Calculated properties

## CaIr<sub>3</sub>Si<sub>7</sub> [R-3c, rhombohedral]
r²SCAN results
K<sub>0</sub>: 178 GPa

## SrCu<sub>2</sub>Si [Pmmn, orthorhombic]
r²SCAN results
K<sub>0</sub>: 66 GPa

## Sc4TiCo5 [P4/mmm]
r²SCAN results
K<sub>0</sub>: 111 GPa

## Sr<sub>3</sub>Ru<sub>4</sub>O<sub>12</sub> [I4/mmm, tetragonal]
r²SCAN results
K<sub>0</sub>: 174 GPa

## DyTiO<sub>3</sub>Cl [C2/m, monoclinic]
r²SCAN results
K<sub>0</sub>: 103 GPa

## cubic KMgCl<sub>3</sub>
r²SCAN results
K<sub>0</sub>: 36 GPa

## NbN [P-62m, hexagonal]
r²SCAN results
K<sub>0</sub>: 300 GPa
measured: NbN (hexagonal epsilon-NbN, P63/mmc): bulk modulus = 373.3 GPa (ceramic, 300 K, ultrasonic interferometry)

## HfCuAs<sub>2</sub> [P4/nmm, tetragonal]
r²SCAN results
K<sub>0</sub>: 122 GPa